DFT results

At the rev-vdW-DF2 level, rhombohedral In2LaTe4 [No. 166] shows an atomic volume of 38.2 Å^3/atom.
According to r2SCAN, monoclinic Cu2Se3Ti [No. 12] has an atomic volume of 19.5 Å^3/atom.
According to HSEsol, monoclinic CuO3Ta [No. 12] has an atomic volume of 13.7 Å^3/atom.
At the r2SCAN level, MnP-type ZrTe [Pnma] shows an atomic volume of 24.8 Å^3/atom. In experiments on it, the volume is 24.20 Å³/atom (293 K, diffraction).
At the r2SCAN+rVV10 level, ZrGeTe3 [Pnma] shows an atomic volume of 31.9 Å^3/atom.
At the r2SCAN level, tetragonal BaIn6Pt [No. 123] shows an atomic volume of 26.5 Å^3/atom.
At the r2SCAN+U level, Magnéli phase tetravanadium heptoxide shows an atomic volume of 10.2 Å^3/atom. In the lab, it shows a volume of 10.04 Å³/atom (diffraction).
At the r2SCAN+rVV10 level, orthorhombic Al2O5Sr2 [No. 46] shows an atomic volume of 12.3 Å^3/atom.
According to r2SCAN+D4, trigonal Th2Y [No. 164] has an atomic volume of 32.1 Å^3/atom.
At the r2SCAN level, orthorhombic MnPaSi2 [No. 63] shows an atomic volume of 17.0 Å^3/atom.
At the r2SCAN+D4 level, rhombohedral Bi3Se4 [No. 166] shows an atomic volume of 29.4 Å^3/atom. Measurements on Bi3Se4 (R-3m) find a volume of 29.67 Å³/atom (diffraction).
According to r2SCAN+U, rhombohedral CaMoO12P3Zr [No. 161] has an atomic volume of 14.0 Å^3/atom.
At the HSE06 level, tetragonal Ag16B7Ga9Se32 [No. 82] (spin-paired calculation) shows an atomic volume of 22.4 Å^3/atom.
According to r2SCAN+rVV10, rhombohedral P2Sn2Sr [No. 166] has an atomic volume of 25.7 Å^3/atom.
At the r2SCAN+rVV10 level, rhombohedral Cr2K2O8Pb [No. 166] shows an atomic volume of 14.7 Å^3/atom.
According to r2SCAN, tetragonal CoGdSi [No. 129] has an atomic volume of 17.5 Å^3/atom.
At the r2SCAN level, orthorhombic Ba2P2Zn [No. 72] shows an atomic volume of 28.7 Å^3/atom.
At the r2SCAN+U level, triclinic O28RuSi8Ti7 [No. 1] shows an atomic volume of 11.1 Å^3/atom.
At the r2SCAN level, monoclinic N4O2Ti9 [No. 12] shows an atomic volume of 11.3 Å^3/atom.
According to r2SCAN, orthorhombic CNi8Sb8Zn8 [No. 44] (spin-paired calculation) has an atomic volume of 16.8 Å^3/atom.
According to r2SCAN+rVV10, K3AlF6 [Fm-3m] has an atomic volume of 15.3 Å^3/atom.
According to rev-vdW-DF2, orthorhombic InTe3Y [No. 36] has an atomic volume of 35.9 Å^3/atom.
At the r2SCAN level, rhombohedral C4O3Zr8 [No. 166] shows an atomic volume of 13.5 Å^3/atom.
At the r2SCAN+rVV10 level, hexagonal Nb3SSe3 [No. 176] shows an atomic volume of 20.7 Å^3/atom.
According to r2SCAN, MgFe2Se4 [P-1] has an atomic volume of 21.8 Å^3/atom.
At the r2SCAN level, monoclinic S2Sc3Si [No. 12] shows an atomic volume of 18.7 Å^3/atom.
According to r2SCANh, CaZn7Ta8O28 [C2] has an atomic volume of 13.3 Å^3/atom.
At the r2SCAN+rVV10 level, triclinic nickel(II) metavanadate [No. 2] shows an atomic volume of 10.6 Å^3/atom. In the lab, NiV2O6 (P-1) shows a volume of 10.88 Å³/atom (diffraction).
At the r2SCAN level, Sc4Bi3Te [Cmmm] shows an atomic volume of 26.7 Å^3/atom.
At the r2SCAN level, monoclinic AsLa28Pd11 [No. 8] shows an atomic volume of 31.0 Å^3/atom.
According to r2SCAN, hexagonal GaTi6Zn [No. 187] has an atomic volume of 16.8 Å^3/atom.
According to r2SCAN+rVV10, triclinic Hg16Mg16S16Se16Zn [No. 1] (spin-paired calculation) has an atomic volume of 25.4 Å^3/atom.